At the PBEsol level, Al2InGa3Sb6 (C2) shows a volume of 23.5 Å³/atom.

According to LDA, Sc2Ni2Sn (P4/mbm, no. 127) has a volume of 15.9 Å³/atom. As measured, it has a volume of 17.00 Å³/atom (diffraction).

At the PBEsol level, ilmenite-type MgGeO3 (R-3, no. 148) shows a volume of 9.8 Å³/atom. Measurements on it find a volume of 9.67 Å³/atom (diffraction).

According to PBEsol, Pb2Si4C5Ge (Cm, no. 8) has a volume of 14.1 Å³/atom.

According to MACE-MPA-0 (machine-learned potential), ilmenite NaNbO3 has a volume of 13.5 Å³/atom. Experiment gives NaNbO3 (R-3) a volume of 12.83 Å³/atom (diffraction).

At the MACE-MPA-0 (machine-learned potential) level, Co (Fm-3m, no. 225) shows a volume of 10.9 Å³/atom. When it is measured, the volume is 11.13 Å³/atom (291 K, diffraction).

At the PBE+D3 level, Ga2AlP3 (P3m1) shows a volume of 20.8 Å³/atom.

According to PW91, MgZn3O4 (Pm-3m, no. 221) has a volume of 10.0 Å³/atom.

According to PBEsol+U, V4ON3 (Pm-3m, no. 221) has a volume of 8.6 Å³/atom.

At the PBE+D3(BJ) level, Sn2GeSe6 (C2/m, no. 12) shows a volume of 24.6 Å³/atom.

At the PET-MAD-S 1.6 (machine-learned potential) level, KBi2 (I41/amd, no. 141) (remark: doubtful: it relaxed to a cell whose proportions differ from the given one's by over 8%) shows a volume of 35.9 Å³/atom.

According to EAM (force field), Cu3Al (Pmmn, no. 59) has a volume of 12.4 Å³/atom.

According to AM05, CuAg2TeS3Cl (Cm, no. 8) has a volume of 22.9 Å³/atom.

According to PBE, YLuTa2O8 (P2, no. 3) has a volume of 12.5 Å³/atom.

At the PBE level, BaSeS (Cc, no. 9) shows a volume of 32.4 Å³/atom.

At the PET-OMat-S (machine-learned potential) level, Gd3InN (Pm-3m, no. 221) shows a volume of 23.4 Å³/atom. As measured, it has a volume of 23.00 Å³/atom (diffraction).